{"compound": "lithium zirconate (Li₂ZrO₃)", "space_group": "C2/c", "method": "DFT-PBEsol", "remark": "without LO-TO splitting", "highest optical phonon frequency at Γ [cm^-1]": 676}
{"compound": "Pd6CuAu2Zn3", "space_group": "Cmmm", "system": "at 20 GPa", "method": "DFT-PBEsol", "remark": "without LO-TO splitting", "highest optical phonon frequency at Γ [cm^-1]": 273}
{"compound": "TaHfLaO₆", "space_group": "P4₂nm", "method": "MACE-MPA-0+D3(BJ) (machine-learned potential)", "remark": "without LO-TO splitting", "highest optical phonon frequency at Γ [cm^-1]": 805}
{"compound": "zinc silicon arsenide (ZnSiAs₂)", "space_group": "R3m", "method": "DFT-r2SCAN", "remark": "without LO-TO splitting", "highest optical phonon frequency at Γ [cm^-1]": 441}
{"compound": "AlGa₃InP₅", "space_group": "Imm2", "method": "DFT-PBEsol", "remark": "without LO-TO splitting", "highest optical phonon frequency at Γ [cm^-1]": 444}
{"compound": "MnEuSbF", "space_group": "Pmmn", "system": "external pressure of 4.5 GPa", "method": "DFT-PBEsol", "remark": "without LO-TO splitting", "highest optical phonon frequency at Γ [cm^-1]": 291}
{"compound": "SrH₂SnO₂BrCl", "space_group": "Cm", "method": "DFT-r2SCAN", "remark": "without LO-TO splitting", "highest optical phonon frequency at Γ [cm^-1]": 3737}
{"compound": "NbPbP₂O₈", "space_group": "C2/m", "system": "in the BaNbP₂O₈ lattice", "method": "SevenNet-0 (machine-learned potential)", "remark": "without LO-TO splitting", "highest optical phonon frequency at Γ [cm^-1]": 1054}
{"compound": "Au₂BaSiTe₃Se", "space_group": "P1", "system": "ε_[100] = +1.6%, uniaxial", "method": "DFT-HSE06", "remark": "without LO-TO splitting", "highest optical phonon frequency at Γ [cm^-1]": 396}
{"compound": "AlGa₂BSb₄", "space_group": "P3m1", "system": "(0001)-plane biaxial strain: +2%", "method": "DFT-PBEsol", "remark": "without LO-TO splitting", "highest optical phonon frequency at Γ [cm^-1]": 514}
{"compound": "AgCu₃YMg", "space_group": "R3m", "method": "DFT-PBEsol", "remark": "without LO-TO splitting", "highest optical phonon frequency at Γ [cm^-1]": 263}
{"compound": "AlGaO₃", "space_group": "P2₁/m", "method": "DFT (LDA)", "remark": "without LO-TO splitting", "highest optical phonon frequency at Γ [cm^-1]": 831}
{"compound": "Cd3SSe2", "space_group": "P3m1", "method": "DFT-r2SCAN", "remark": "without LO-TO splitting", "highest optical phonon frequency at Γ [cm^-1]": 288}
{"compound": "PbZn3Se2Te2", "space_group": "Pm", "method": "DFT-r2SCAN", "remark": "without LO-TO splitting", "highest optical phonon frequency at Γ [cm^-1]": 222}
{"compound": "Zn₃CdO₄", "space_group": "P4̄m2", "system": "ε_[001] = -1%, uniaxial", "method": "DFT-HSE06", "remark": "without LO-TO splitting", "highest optical phonon frequency at Γ [cm^-1]": 545}
{"compound": "Cs₂GeP₂", "space_group": "Ibam", "system": "-3.6% equibiaxial strain in (100), other strain components zero", "method": "PET-MAD-S 1.6 (machine-learned potential)", "remark": "without LO-TO splitting", "highest optical phonon frequency at Γ [cm^-1]": 375}
{"compound": "HfV2B6", "space_group": "P6/mmm", "method": "DFT-HSE06", "remark": "without LO-TO splitting", "highest optical phonon frequency at Γ [cm^-1]": 1011}
{"compound": "B2 NiMn", "space_group": "Pm-3m", "system": "+1.5% uniaxial strain along [111]", "method": "HISS", "remark": "without LO-TO splitting", "highest optical phonon frequency at Γ [cm^-1]": 262}
{"compound": "Hg₂Rb₂TeSe", "space_group": "C2/m", "method": "DFT-r2SCAN", "remark": "without LO-TO splitting", "highest optical phonon frequency at Γ [cm^-1]": 241}
{"compound": "Mg2CdZnO4", "space_group": "Cm", "method": "DFT-r2SCAN", "remark": "without LO-TO splitting", "highest optical phonon frequency at Γ [cm^-1]": 571}
{"compound": "T′-PdLa₂O₄", "space_group": "I4/mmm", "method": "PET-OMat-S (machine-learned potential)", "remark": "without LO-TO splitting", "highest optical phonon frequency at Γ [cm^-1]": 522}
{"compound": "Al₅InAs₃Sb₃", "space_group": "P3m1", "method": "PET-OMAD-S (machine-learned potential)", "remark": "without LO-TO splitting", "highest optical phonon frequency at Γ [cm^-1]": 353}
{"compound": "alpha-N", "space_group": "Pa-3", "system": "at 2 GPa", "method": "r2SCAN+D3(BJ)", "remark": "without LO-TO splitting", "highest optical phonon frequency at Γ [cm^-1]": 2425, "measured": "N2 (Pa-3) at ambient pressure: highest zone-centre phonon 2328 cm⁻¹ (Raman)"}
{"compound": "AgTiZr", "space_group": "I4mm", "system": "ε_[100] = +1%, uniaxial", "method": "DFT-r2SCAN", "remark": "without LO-TO splitting", "highest optical phonon frequency at Γ [cm^-1]": 251}
{"compound": "CrCdGaF6", "space_group": "P312", "method": "SevenNet-l3i5 (machine-learned potential)", "remark": "without LO-TO splitting", "highest optical phonon frequency at Γ [cm^-1]": 467}
{"compound": "AuPd2Zn", "space_group": "P4/mmm", "method": "DFT-PBEsol", "remark": "without LO-TO splitting", "highest optical phonon frequency at Γ [cm^-1]": 208}
{"compound": "AlZn₄", "space_group": "C2/m", "method": "DFT-r2SCAN", "remark": "without LO-TO splitting", "highest optical phonon frequency at Γ [cm^-1]": 290}
{"compound": "H₂As₂ZrO₆", "space_group": "P3̄m1", "method": "DFT (LDA)", "remark": "without LO-TO splitting", "highest optical phonon frequency at Γ [cm^-1]": 2250}
{"compound": "Au₂Ti", "space_group": "I4/mmm", "system": "(100)-plane biaxial strain: +1.2%", "method": "MACE-MPA-0 (machine-learned potential)", "remark": "without LO-TO splitting", "highest optical phonon frequency at Γ [cm^-1]": 195}
{"compound": "Ag₂Cu₃Ni", "space_group": "P3̄m1", "system": "ε_[0001] = -1%, uniaxial", "method": "DFT-HSE06", "remark": "without LO-TO splitting", "highest optical phonon frequency at Γ [cm^-1]": 259}
{"compound": "Ga₂AlCo₂", "space_group": "P3̄m1", "method": "DFT-PBEsol", "remark": "without LO-TO splitting", "highest optical phonon frequency at Γ [cm^-1]": 380}
{"compound": "1T-ZrS2", "space_group": "P-3m1", "method": "rVV10", "remark": "without LO-TO splitting", "highest optical phonon frequency at Γ [cm^-1]": 311, "measured": "highest zone-centre phonon 335 cm⁻¹ (Raman at room temperature)"}